Calculated properties

DFT (PBEsol) gives Mo$_{3}$NbTa [I4mm] a density of states within about 0.2 eV of the Fermi level of 0.536 states/eV per atom, a shear modulus (Hill average) of 101.1 GPa, a Young's modulus (Hill average) of 266.8 GPa, an elastic constant C11 of 441.0 GPa, an elastic constant C12 of 148.3 GPa and an elastic constant C13 of 154.2 GPa. DFT (PBEsol) gives Ag$_{3}$Al [Cmmm] (in the unit cell of Zn$_{3}$Al) a density of states within about 0.2 eV of the Fermi level of 0.271 states/eV per atom, a Drude plasma energy (mean over directions) of 7.970 eV and a resistivity times mean free path, ρλ (mean over directions) of 9.226 10⁻¹⁶ Ω m². DFT (LDA) gives VSSe [P63mc] a density of states within about 0.2 eV of the Fermi level of 0.774 states/eV per atom and a largest spin moment on one atom of 0.000 μB. LDA (VWN) predicts that N$_{3}$VW$_{2}$ [R32] has a density of states within about 0.2 eV of the Fermi level of 0.521 states/eV per atom. hybrid DFT (HSE06) gives Co$_{2}$HfTiW$_{2}$ [Imm2] a density of states within about 0.2 eV of the Fermi level of 0.665 states/eV per atom, a shear modulus (Hill average) of 87.82 GPa, a Young's modulus (Hill average) of 232.5 GPa, a Poisson's ratio (Hill average) of 0.324, a longitudinal speed of sound in a polycrystal of 5.081 km/s and a transverse speed of sound in a polycrystal of 2.593 km/s. DFT (r2SCAN) predicts that AsBaO$_{6}$Pd [P312] has a density of states within about 0.2 eV of the Fermi level of 0.592 states/eV per atom. PBEsol+SOC predicts that AlMgPb$_{2}$Y [P3m1] has a density of states within about 0.2 eV of the Fermi level of 0.230 states/eV per atom. rVV10 predicts that Au3SF2 [Immm] (+2.4% uniaxial strain along [100]) has a density of states within about 0.2 eV of the Fermi level of 0.283 states/eV per atom, an energy relative to the unstrained cell of 1.847 meV/atom and a uniaxial stress, positive in tension of 1.475 GPa. vdW-DF-cx predicts that AuNbTi [P-3m1] has a density of states within about 0.2 eV of the Fermi level of 0.748 states/eV per atom. r2SCAN+SOC predicts that Nb3Ru [Immm] has a density of states within about 0.2 eV of the Fermi level of 0.579 states/eV per atom and a mean Fermi velocity of 5.344 10⁵ m/s. AM05 gives Pd a density of states within about 0.2 eV of the Fermi level of 2.197 states/eV per atom, a mean Fermi velocity of 2.977 10⁵ m/s, a Drude plasma energy (mean over directions) of 7.499 eV and a resistivity times mean free path, ρλ (mean over directions) of 4.044 10⁻¹⁶ Ω m². In experiments on Pd (Fm-3m), the plasma energy is 5.46 eV (Drude fit by eye to infrared optical constants). vdW-DF2 predicts that AlIr$_{2}$Mn [Fm-3m] (in the unit cell of MnCo$_{2}$Al) has a density of states within about 0.2 eV of the Fermi level of 0.561 states/eV per atom, a mean Fermi velocity of 2.428 10⁵ m/s, a spin polarisation near the Fermi level of 93.27 % and a largest spin moment on one atom of 3.127 μB. PBEsol+SOC predicts that VFeCoGa [F-43m] (+1.6% biaxial strain in the (001) plane, other dimensions held) has a density of states within about 0.2 eV of the Fermi level of 0.811 states/eV per atom, a largest spin moment on one atom of 0.574 μB and a largest orbital moment on one atom, in size of 0.011 μB. HSE12s+SOC gives CGeSi [P3m1] a density of states within about 0.2 eV of the Fermi level of 0.153 states/eV per atom. PBEsol+SOC gives Pt$_{2}$Ta$_{5}$Zr [P-4m2] a density of states within about 0.2 eV of the Fermi level of 0.726 states/eV per atom. DFT (r2SCAN) gives Cu2AgZn [Pm] a density of states within about 0.2 eV of the Fermi level of 0.246 states/eV per atom, a shear modulus (Hill average) of 38.84 GPa, a Young's modulus (Hill average) of 106.0 GPa, a Drude plasma energy (mean over directions) of 8.014 eV, a resistivity times mean free path, ρλ (mean over directions) of 9.222 10⁻¹⁶ Ω m² and a Poisson's ratio (Hill average) of 0.364.